DFT results

Calculations on cubic perovskite CaMoO3 in No. 221 with PBEsol (remark: without LO-TO splitting) yield a highest optical phonon frequency at Γ of 679 cm^-1.
With PET-OMAD-S (machine-learned potential), we obtain for cubic perovskite PbMoO3 (pressure: 4 GPa) (remark: without LO-TO splitting) a highest optical phonon frequency at Γ of 594 cm^-1.
Calculations on SrTiO3 (strontium titanium oxide) in No. 38 (+1.6% uniaxial strain parallel to [100]) with r2SCAN (remark: without LO-TO splitting) yield a highest optical phonon frequency at Γ of 541 cm^-1. Experiment gives unstrained SrTiO3 (cubic perovskite, Pm-3m) a highest zone-centre phonon of 546.1 cm⁻¹ (single crystal, 300 K, FTIR reflectivity).
With PBE, we obtain for HfZr3O8 (hafnium zirconium oxide) in No. 25 ((100) biaxial strain, ε = +0.8%) (remark: without LO-TO splitting) a highest optical phonon frequency at Γ of 672 cm^-1.
Calculations on the Ca-Pd compound CaPd5 in No. 191 ((0001) biaxial strain, ε = +1.6%) with PBEsol (remark: without LO-TO splitting) yield a highest optical phonon frequency at Γ of 261 cm^-1.
Calculations on S1 Se1 Zn2 in No. 166 with MACE-MPA-0 (machine-learned potential) (remark: without LO-TO splitting) yield a highest optical phonon frequency at Γ of 224 cm^-1.
Calculations on AlIn3P4 (aluminum indium phosphide) in No. 215 with PBEsol (remark: without LO-TO splitting) yield a highest optical phonon frequency at Γ of 393 cm^-1.
With PBEsol, we obtain for cubic SrHfO3 in Pm-3m (remark: without LO-TO splitting) a highest optical phonon frequency at Γ of 597 cm^-1.
With GFN1-xTB (tight binding), we obtain for alpha-Ga2O3 in R-3c (+1% biaxial strain in the (0001) plane) (remark: without LO-TO splitting) a highest optical phonon frequency at Γ of 529 cm^-1. As measured, Ga2O3 (corundum, R-3c) has a highest zone-centre phonon of 686.7 cm⁻¹ (film, Raman scattering).
With PBEsol, we obtain for the Au-Zn compound AuZn3 in No. 221 (remark: without LO-TO splitting) a highest optical phonon frequency at Γ of 177 cm^-1.
With rigid-ion Morse (force field), we obtain for SnGeO4 in Cmmm (-1% biaxial strain in the (001) plane) (remark: without LO-TO splitting) a highest optical phonon frequency at Γ of 941 cm^-1.
With PBEsol, we obtain for Sc3AlN4 (scandium aluminum nitride) in No. 47 (remark: without LO-TO splitting) a highest optical phonon frequency at Γ of 681 cm^-1.
Calculations on W2MoSi6 (tungsten molybdenum silicide) in No. 21 with PBEsol (remark: without LO-TO splitting) yield a highest optical phonon frequency at Γ of 421 cm^-1.
With PBE, we obtain for Pb2SnSe3 (lead tin selenide) in No. 164 (pressure: 4 GPa) (remark: without LO-TO splitting) a highest optical phonon frequency at Γ of 162 cm^-1.
Calculations on KLaTi2O6 (potassium lanthanum titanium oxide) in No. 123 with PBE (remark: without LO-TO splitting) yield a highest optical phonon frequency at Γ of 707 cm^-1.
With r2SCAN, we obtain for O4 Si1 Sn1 in No. 65 (remark: without LO-TO splitting) a highest optical phonon frequency at Γ of 859 cm^-1.
With MACE-MPA-0 (machine-learned potential), we obtain for PbRu2HfO6 (lead ruthenium hafnium oxide) in No. 123 (remark: without LO-TO splitting) a highest optical phonon frequency at Γ of 767 cm^-1.
Calculations on Pb2 Se1 Te1 in No. 123 (+0.75% uniaxial strain parallel to [110]) with GFN1-xTB (tight binding) (remark: without LO-TO splitting) yield a highest optical phonon frequency at Γ of 92 cm^-1.
Calculations on an isolated sheet of BiInSe3 (bismuth indium selenide) (ε_biax = -1.6% in plane) with PBE (remark: without LO-TO splitting) yield a highest optical phonon frequency at Γ of 195 cm^-1.
Calculations on gamma-InSe in R3m (at 3 GPa) with PET-OMAD-S+D3(BJ) (machine-learned potential) (remark: without LO-TO splitting) yield a highest optical phonon frequency at Γ of 242 cm^-1. Measurements on InSe (gamma (layered), R3m) at ambient pressure find a highest zone-centre phonon of 227 cm⁻¹ (Raman).
Calculations on Mo1 O2 S2 W1 in No. 187 (pressure: 6 GPa) with PBE+D3(BJ) (remark: without LO-TO splitting) yield a highest optical phonon frequency at Γ of 684 cm^-1.
With rigid-ion Morse (force field), we obtain for Mg3 Ni1 O8 Si2 in No. 26 (remark: without LO-TO splitting) a highest optical phonon frequency at Γ of 913 cm^-1.
With PBEsol, we obtain for GaAl2As3 in P3m1 (remark: without LO-TO splitting) a highest optical phonon frequency at Γ of 369 cm^-1.
With MACE-MPA-0 (machine-learned potential), we obtain for Ba2CaTi3O9 (barium calcium titanium oxide) in No. 35 (remark: without LO-TO splitting) a highest optical phonon frequency at Γ of 765 cm^-1.
Calculations on Br2 Ge1 I1 Rb1 in No. 123 with PET-OMAD-S (machine-learned potential) (remark: without LO-TO splitting) yield a highest optical phonon frequency at Γ of 75 cm^-1.
With PET-OMat-S (machine-learned potential), we obtain for Al1 As1 Ga1 Sb1 in No. 160 ((0001) biaxial strain, ε = -1%) (remark: without LO-TO splitting) a highest optical phonon frequency at Γ of 348 cm^-1.
Calculations on ferroelectric LiNbO3 in No. 161 (+1.6% uniaxial strain parallel to [11-20]) with SevenNet-0 (machine-learned potential) (remark: without LO-TO splitting) yield a highest optical phonon frequency at Γ of 837 cm^-1. Experimentally, unstrained LiNbO3 (R-3) has a highest zone-centre phonon of 738 cm⁻¹ (powder, Raman scattering).
With MACE-MPA-0 (machine-learned potential), we obtain for Li2NbBiO6 in R3 (remark: without LO-TO splitting) a highest optical phonon frequency at Γ of 675 cm^-1.
With LDA, we obtain for Sb2 Te3 in No. 166 ((0001) biaxial strain, ε = -3%) (remark: without LO-TO splitting) a highest optical phonon frequency at Γ of 176 cm^-1. Experimentally, unstrained Sb2 Te3 (rhombohedral, R-3m) has a highest zone-centre phonon of 165 cm⁻¹ (Raman spectroscopy).
Calculations on MgLi2 in Fd-3m (+1% biaxial strain in the (001) plane) with SevenNet-0 (machine-learned potential) (remark: without LO-TO splitting) yield a highest optical phonon frequency at Γ of 456 cm^-1.
Calculations on CuZnAlSb2 (copper zinc aluminum antimonide) in No. 47 with PBE+D3(BJ) (remark: without LO-TO splitting) yield a highest optical phonon frequency at Γ of 283 cm^-1.
With PBEsol, we obtain for MgCdZn2S4 (magnesium cadmium zinc sulfide) in No. 156 ((0001) biaxial strain, ε = +2%) (remark: without LO-TO splitting) a highest optical phonon frequency at Γ of 366 cm^-1.